Calculated properties

As measured, unstrained FeCo2Ga (Fm-3m) has a net moment of 1.26 μB/atom. Calculations on Heusler FeCo2Ga (+0.8% biaxial strain in the (001) plane) with rSCAN yield a magnetic moment of 1.30 μ_B/atom.

Calculations on TiWS2Te2 (P-6m2) (+2% uniaxial strain along [11-20]) with DFT-HSE06 (remark: doubtful: the cells may be in different spin or electronic states, so their differences needn't come from the stated change) yield a magnetic moment of 0.00 μ_B/atom.

Calculations on trigonal BaFeTeO6 (P312) with PBEsol+SOC yield a magnetic moment of 0.22 μ_B/atom.

With DFT-HSE06, we obtain for trigonal LiRuF6 (P312) (+3% biaxial strain in the (11-20) plane, other dimensions held) a magnetic moment of 0.38 μ_B/atom.

With r2SCAN+SOC, we obtain for trigonal Sn2MoS2Se4 (P-3m1) a magnetic moment of 0.22 μ_B/atom.

Calculations on rhombohedral WVTe4 (R3m) (on the lattice of WMoTe4) with DFT-HSE06 yield a magnetic moment of 0.17 μ_B/atom.

Calculations on cubic Pd7Co (Fm-3m) with DFT-PBEsol yield a magnetic moment of 0.58 μ_B/atom.

Calculations on tetragonal Ti2FeCoAl8 (I4/mmm) (on the lattice of Mn2FeCoAl8) with HISS yield a magnetic moment of 0.08 μ_B/atom.